First-principles data

Q: What does WC give for half-Heusler lanthanum platinum bismuthide (No. 216)?
A: The theoretical Eg is 0.00 eV.

Task: estimate the CHGNet 0.3.0 (machine-learned potential) result for beta-molybdenum disilicide.
Answer: volume 13.6 A^3/atom
When MoSi2 (I4/mmm) is measured, the volume is 13.42 Å³/atom (diffraction).

Task: estimate the HSE06@PBE result for silica (SiO₂) (No. 33) (+1.6% axial strain in the [001] direction).
Answer: theoretical Eg 7.49 eV
Experiment gives unstrained SiO2 (amorphous, fused silica) a band gap of 9.0 eV (298 K).

Q: What does PBE give for RuCo₂NiSi₈ (No. 12) (biaxially strained by +1% in the (010) plane, cell otherwise fixed)?
A: The mean NN distance is 2.341 Å, the minimum first-shell coordination distance d_min of Ru is 2.440 Å and the maximum first-shell bond length around ruthenium is 2.480 Å.

Q: What does PBE give for Lu₂FeB₂C₂ (No. 72)?
A: The maximum local spin moment is 1.310 Bohr magnetons.

Task: estimate the optB86b-vdW result for TaNbC (No. 164) (biaxially strained by +1.5% in the (11-20) plane, cell otherwise fixed).
Answer: E(ε) − E(0) 11.05 meV per atom and mean in-plane normal stress in the tension-positive convention 8.241 GPa

Task: estimate the PBEsol result for CdCuZnTe₃ (No. 44) (+1% axial strain in the [010] direction).
Answer: density of states within about 0.2 eV of the Fermi energy 0.442 states/eV per atom, E(ε) − E(0) 0.342 meV per atom and uniaxial stress (tension positive) 0.386 GPa

Task: estimate the PET-OMAD-S (machine-learned potential) result for In₂Ga₂SeTe₃ (No. 42) (biaxially strained by +2.4% in the (001) plane, cell otherwise fixed).
Answer: E(ε) − E(0) 6.650 meV per atom and mean in-plane normal stress in the tension-positive convention 1.499 GPa